Simulation summary

| Compound | Space group | Case | Functional | Remark | Result | expt. |
|---|---|---|---|---|---|---|
| Li$_2$HgSiSe$_4$ | I$\bar{4}$2m | - | hybrid DFT (HSE06) | - | calculated band-gap energy 2.18 eV | - |
| Mg$_2$Ge$_2$SbP$_3$(40$\bar{1}$) surface | C2 | - | DFT (r2SCAN) | - | surface energy σ 0.71 J/m² | - |
| HfZr$_4$N$_5$ | R$\bar{3}$m | - | DFT (r2SCAN) | - | V/N 12.0 Å³/atom | - |
| Ce2OsSi3 | Fmmm | - | DFT (r2SCAN) | - | V/N 20.2 Å³/atom | - |
| Pd$_2$Zn | Pnma | spin-orbit: if heavy | DFT (r2SCAN) | - | ρ$_{ph}$(300 K) along the most conductive axis 5.00 μΩ·cm; electrical resistivity anisotropy ratio (max/min) 1.67; ρ$_{ph}$(77 K) from Ziman's formula (r2SCAN, with any SOC correction) 1.08 μΩ·cm; d ln ρ$_e$-ph/dT at T = 300 K (r2SCAN, SOC-corrected where applicable) 0.353 % per K; r2SCAN Drude scattering time τ of electrons at 300 K, including any SOC correction 38.2 fs; r2SCAN plasma energy including any spin-orbit correction 4.64 eV | - |
| orthorhombic gadolinium ferrite | - | - | r2SCAN+U | - | V/N 11.5 Å³/atom | volume = 11.50 Å³/atom (diffraction) |
| SrCa$_2$CdO$_4$ | Cmmm | - | DFT (r2SCAN) | - | V/N 14.4 Å³/atom | - |
| orthorhombic AlCl6Tl3(110) surface | No. 36 | - | r2SCAN+rVV10 | - | surface energy σ 0.11 J/m² | - |
| InNbO3 | R-3 | - | hybrid DFT (HSE06) | - | magnetic moment 0.00 μ_B/atom | - |
| FeIn$_3$Ti$_2$O$_{10}$ | P2$_1$ | - | r2SCAN+U, with HSE06's ε∞ | - | static relative permittivity 31.0 | - |
| Ta4BS5 | C2/m | - | DFT (r2SCAN) | - | V/N 17.6 Å³/atom | - |
| Ni$_2$Zn$_3$Ge | Fd$\bar{3}$m | - | DFT (r2SCAN) | - | V/N 13.0 Å³/atom | - |
| ScMoO$_4$ | Pbcn | - | hybrid DFT (HSE06) | - | thermal-conductivity-weighted median phonon mean free path at 300 K from HSE06 BTE calculations 26.8 nm; fraction of the scattering of heat-carrying phonons arising from four-phonon (4ph) processes in an HSE06 Boltzmann transport calculation at 300 K 3.1 %; increase in lattice thermal conductivity on isotopic purification at 300 K (HSE06) 1.19 % | - |
| Sc$_2$ZnSi$_3$ | Fmmm | - | DFT (r2SCAN) | - | magnetic moment 0.00 μ_B/atom | - |
| Na3NiO3 | P-1 | - | DFT (r2SCAN) | - | maximum magnetic moment on an individual atom 1.80 μ_B; net magnetization 0.00 T; energy of the lowest non-ferromagnetic order relative to the ferromagnetic state -3 meV per magnetic atom | - |
| Ba$_4$Nb$_2$WO$_{12}$ | R$\bar{3}$m | - | TASK | - | calculated TASK lowest direct band gap minus fundamental band gap 0.00 eV | - |
| SrSe$_3$ | Pc | - | HSE06 with spin-orbit coupling, on the junction's k-mesh | - | calculated E$_g$ of the junction material (with SOC) 1.28 eV | - |
| SrMgPd | Pnma | - | DFT (r2SCAN) | - | ρ 4.84 g/cm³; energy above the lowest-energy combination of other phases -23 meV per atom; cohesive energy 3.07 eV/atom; density of states at the Fermi energy 0.40 per eV per atom | - |
| HoAl3(BO3)4 | R32 | - | hybrid DFT (HSE06) | 4f levels left out | calculated band-gap energy 7.55 eV | - |
| Co3Sn7 | Im-3m | (211) surface, no spin | DFT (r2SCAN) | - | surface energy σ 0.60 J/m² | - |
| K2NiF4-type Sr$_2$FeO$_4$ | - | - | DFT (r2SCAN) | - | reflectance difference between polarizations at 633 nm 16 points; average interband ε$_2$ from 800 to 2500 nm 1.8; mean absorption cross section per unit volume of a small sphere in water at wavelengths from 700 to 1350 nm 18.1 μm² per μm³; mean absorption cross section per unit volume of a small sphere in water at wavelengths from 400 to 700 nm 14.2 μm² per μm³ | - |
| anti-Th3P4-type Nd$_4$Sb$_3$(111) surface | - | - | r2SCAN+rVV10 | - | surface energy σ 1.19 J/m² | - |
| CePdIn4 | Cmcm | (150) surface | DFT (r2SCAN) | - | surface energy σ 0.86 J/m² | - |
| Tl2SeS | Fmmm | - | DFT (r2SCAN) | - | heat of formation -0.35 eV/atom | - |
| ZrMoN | P4/nmm | - | G0W0@r2SCAN | - | inelastic lifetime τ of 2 eV electrons in the G0W0 approximation 13.4 fs; mean free path for inelastic scattering of 2 eV electrons at the G0W0 level 5.7 nm; mean free path for inelastic scattering of 5 eV electrons at the G0W0 level 0.9 nm; quasihole lifetime at 2 eV from one-shot GW 6.3 fs; inelastic mean free path (IMFP) of 2 eV holes from G₀W₀ 2.4 nm | - |
| Ga$_2$Te$_2$S | Cc | - | hybrid DFT (HSE06) | - | calculated smallest direct band-gap energy E$_g$,dir 2.36 eV | - |
| CaCuGe2 | Cmcm | (131) surface | DFT (r2SCAN) | - | work function φ 3.86 eV | - |
| 4H hexagonal perovskite barium rhodate | - | - | r2SCAN+DMFT at 600 K, paramagnetic, with an assumed rate for phonons | with mostly assumed scattering | DMFT resistivity at 600 K 264 μΩ·cm; DFT+DMFT thermopower S(600 K) 29.2 uV/K | - |
| Sc$_2$AgAl | Fm$\bar{3}$m | - | G0W0@r2SCAN | - | inelastic lifetime τ of 2 eV electrons in the G0W0 approximation 3.01 fs; mean free path for inelastic scattering of 2 eV electrons at the G0W0 level 0.9 nm; mean free path for inelastic scattering of 5 eV electrons at the G0W0 level 0.3 nm; quasihole lifetime at 2 eV from one-shot GW 2.8 fs; inelastic mean free path (IMFP) of 2 eV holes from G₀W₀ 1.9 nm | - |
| beta-HfB$_2$O$_5$ | - | - | r2SCANh | - | ε$_∞$ 3.66; lowest zone-center optical phonon frequency 115 1/cm; highest zone-centre vibrational frequency including the LO shift 1333 1/cm | - |
| Li$_2$YSi$_2$ | I4/mmm | - | r2SCAN+rVV10 | - | bulk elastic modulus 59 GPa | - |
| samarium digermanate(110) surface | C2/m | - | DFT (r2SCAN) | 4f levels left out | ionisation energy 6.46 eV | - |